DFT results

crystal  space group  case  method  remark  result  measured
CsLi2BiBr6  R-3  (11-20) surface, 3.5 Å film  GGA-PBEsol  -  surface energy per unit area 0.21 J m-2  -
Hf2TaNbO8  Cmm2  (010) surface, 10.2 Å film  HSE12s  -  calculated band gap E_g 0.00 eV  -
Zr2NiAsP  No. 194  neutral Ni-on-Zr antisite defect (Ni_Zr), 30-atom cell, μ_i = μ_i(pure element)  LDA  doubtful: it includes the strain energy of another functional's geometry  formation enthalpy 3.35 eV  -
(100)-oriented BaPt2Ga2 surface  No. 129  8.9 Å thick film  r²SCAN  -  surface energy per unit area 0.79 J m-2  -
(100)-oriented Pb3SnSe4 surface  No. 139  15.2 Å thick film  LDA  -  IP 4.44 eV  -
CoPt2Cu2  No. 160  -  GGA-PBEsol  -  lowest zone-centre optic mode frequency (negative when imaginary) 48.76 cm⁻¹  -
Sc2CoSiGe  C2/m  (010) surface, 7.8 Å film  r²SCAN  -  WF 4.12 eV  -
SnGeS3  No. 14  2D sheet, layer number N = 1  HSE06@PBE  -  calculated minimum vertical band gap 2.691 eV  bulk SnGeS3 (P21/c): band gap = 2.23 eV
PtPd8Sn2  Immm  (001) surface, 5.9 Å film  HISS  doubtful: it includes the strain energy of another functional's geometry  surface energy per unit area 1.47 J m-2  -
Cu2PtC6N8H6  No. 164  neutral H vacancy (V_H), 69-atom cell, μ_i = μ_i(pure element)  SevenNet-0 (machine-learned potential)  doubtful: it includes the strain energy of another functional's geometry  formation enthalpy 2.25 eV  -
Y3FeAl3Sn2  No. 189  neutral Al vacancy (V_Al), supercell of 27 atoms  r²SCAN  -  average outward displacement of the defect's nearest neighbors 0.009 Å; greatest distance moved by any host atom 0.188 Å  -
L12 AuCu3  -  substitutional Zn on the Cu site (Zn_Cu), 1 out of 24  HSE  -  DOS within ~0.4 eV of E_F 0.240 states/eV per atom  -
Al5As2Sb3  No. 8  -  HSE  -  ΔE_f -0.40 eV per atom  -
Sc6GeSe2S3  No. 12  -  r²SCAN  -  ΔE_f -1.88 eV per atom  -
ScNi2Ge2  I4/mmm  (100) surface, 7.7 Å film  r2SCAN+rVV10  -  WF 4.50 eV  -
La5GaSe4  No. 87  substitutional Br on the Se site (Br_Se), 1 out of 12  r²SCAN  -  cell length a 9.761 Å; lattice parameter c 6.142 Å; mean dopant-site bond length (CN = 6) 3.171 Å; per-atom volume change ΔV/V_0 0.142 %  -
Ag3PTe4  Pmn21  (110) surface, 11.3 Å film  BLYP  -  calculated band gap E_g 0.77 eV  -
(010)-oriented Ru2CoNiGe4 surface  No. 8  9.3 Å thick film  vdW-DF-cx  -  WF 4.72 eV  -
(110)-oriented WCr4 surface  No. 87  9.2 Å thick film  r²SCAN  -  DOS within ~0.2 eV of E_F 0.720 states/eV per atom  -
Sc3CoAg2  No. 65  neutral Ag vacancy (V_Ag) (next to 6 Ag and 8 Sc), supercell of 36 atoms  r²SCAN  -  average outward displacement of the defect's nearest neighbors 0.007 Å; greatest distance moved by any host atom 0.071 Å  -
Sr2H3B5O11  No. 5  neutral H vacancy (V_H) (1-fold site), supercell of 42 atoms  HSE  -  calculated widest band gap in the vicinity of the Fermi level 3.765 eV; calculated energy of the lowest unoccupied state relative to the highest occupied state 3.765 eV; total spin magnetic moment of the cell 1 Bohr magnetons; largest local spin magnetic moment μ_spin 0.686 Bohr magnetons  -
In6GaNAs6  P1  neutral As-on-In antisite (site 3 of 6), 42-atom cell  GGA-PBEsol  doubtful  total spin magnetic moment of the cell 0.220 Bohr magnetons; largest local spin magnetic moment μ_spin 0.036 Bohr magnetons  -
Sc2MnFeCGe2  Cm  (010) surface, 7.3 Å film  GGA-PBEsol  -  magnetic moment 0.36 μB/atom  -
CaLaRu2Sn2  No. 99  substitutional Ga on the Sn site (Ga_Sn) (site 2 of 2), 1 out of 8  SCAN  -  DOS within ~0.4 eV of E_F 0.494 states/eV per atom  -
Pt3NiAl5  No. 156  neutral native Ni interstitial (Ni_i), supercell of 36 atoms  LDA  -  DOS within ~0.4 eV of E_F 0.535 states/eV per atom  -
Ba2SnBi2  Immm  (001) surface, 15.3 Å film  HISS  -  DOS within ~0.2 eV of E_F 0.463 states/eV per atom  -
IrAsTe  P213  (001) surface, 6.2 Å film  HSE  -  mean nearest-neighbor separation 2.464 Å; film thickness t from the outermost nuclear positions 4.622 Å; min. internuclear distance 2.398 Å  -
Pd25Ge9  No. 147  substitutional Sb on the Ge site (Sb_Ge) (8-fold site), 1 out of 9  HSE  -  substitutional energy 0.09 eV  -
(110)-oriented Fr4HfTe4 surface  No. 121  10.9 Å thick film  GGA-PBEsol  -  calculated band gap E_g 1.98 eV  -
Au8Cu7Mo  No. 69  short dopant–dopant distance  PET-MAD-S 1.6 (machine-learned potential)  -  pair association energy (negative favors association) -1.431 eV  -
Co4PtNi8  No. 12  -  SevenNet-0 (machine-learned potential)  -  incompressibility 234 GPa  -
Sc2PAs  No. 166  substitutional Sb on the P site (Sb_P), 1 out of 13  HSE  -  DOS within ~0.4 eV of E_F 0.095 states/eV per atom  -